| compound | space group | system | functional | remark | result | experiment |
|---|---|---|---|---|---|---|
| hexagonal TaMoS4 | P-6m2, #187 | W_Mo center, under +1% of biaxial strain in the (0001) plane, 1 in 4 | PBE+D3(BJ) | - | density of states within about 0.4 eV of the Fermi level 0.334 states/eV per atom | - |
| (100) tetragonal LaBC surface | I4mm, #107 | 8.0 Å film | LDA+SOC | - | surface energy 0.55 J/m2 | - |
| (010) monoclinic ordered HfSi0.5Sn0.5 surface | P21/m, #11 | 3.9 Å film | DFT-PBEsol | - | mean distance to the nearest neighbour 2.714 Å; distance between the film's outermost nuclei 2.716 Å; shortest distance between two atoms 2.447 Å | - |
| ScTaC2 | R-3m | (11-20) surface, 6.3 Å film | DFT-PBEsol | doubtful | density of states within about 0.2 eV of the Fermi level 0.200 states/eV per atom | - |
| 4Hb-TaSe2 | P63/mmc | - | revTPSS | - | density of states within about 0.4 eV of the Fermi level 0.525 states/eV per atom | - |
| MoRu | P-6m2 | (11-20) surface, 4.2 Å film | DFT-r2SCAN | - | work function 4.01 eV | - |
| rock-salt LiCl | Fm-3m | (110) surface, 7.2 Å film | optB88-vdW | - | theoretical smallest direct gap 5.208 eV | bulk LiCl (NaCl structure, Fm-3m): band gap 9.4 eV |
| (11-20) trigonal platinum ditelluride surface | P-3m1, #164 | 10.1 Å film | revPBE | doubtful: it includes the strain energy of another functional's geometry | surface energy 0.57 J/m2 | - |
| rock-salt strontium selenide | Fm-3m, #225 | - | DFT-PBE | - | volume 31.7 Å³/atom | volume 30.23 Å³/atom (diffraction) |
| (001) monoclinic Al2Cu surface | P2/m, #10 | 19.7 Å film | EAM (force field) | - | surface energy 1.26 J/m2 | - |
| B1 silicon carbide | - | - | PBE+D3 | doubtful | density of states within about 0.4 eV of the Fermi level 0.127 states/eV per atom | - |
| (100) trirutile MgBi2O6 surface | - | 7.3 Å film | r2SCAN0 | - | electron affinity 6.59 eV | - |
| tetragonal VIr3 | I4/mmm, #139 | Ag_Ir center (site 2 of 2), 1 in 24 | PET-MAD-S 1.6 (machine-learned potential) | - | substitution energy 1.57 eV | - |
| TaWO4 | I41md | - | DFT-r2SCAN | - | density of states within about 0.4 eV of the Fermi level 0.300 states/eV per atom | - |
| orthorhombic WNbO4 | Cmmm, #65 | - | DFT-r2SCAN | - | energy of formation -2.35 eV/atom | - |
| (100) orthorhombic ordered GaP0.4As0.6 surface | Imm2, #44 | 3.9 Å film | DFT-PBEsol | - | mean distance to the nearest neighbour 2.332 Å; distance between the film's outermost nuclei 2.790 Å; shortest distance between two atoms 2.288 Å | - |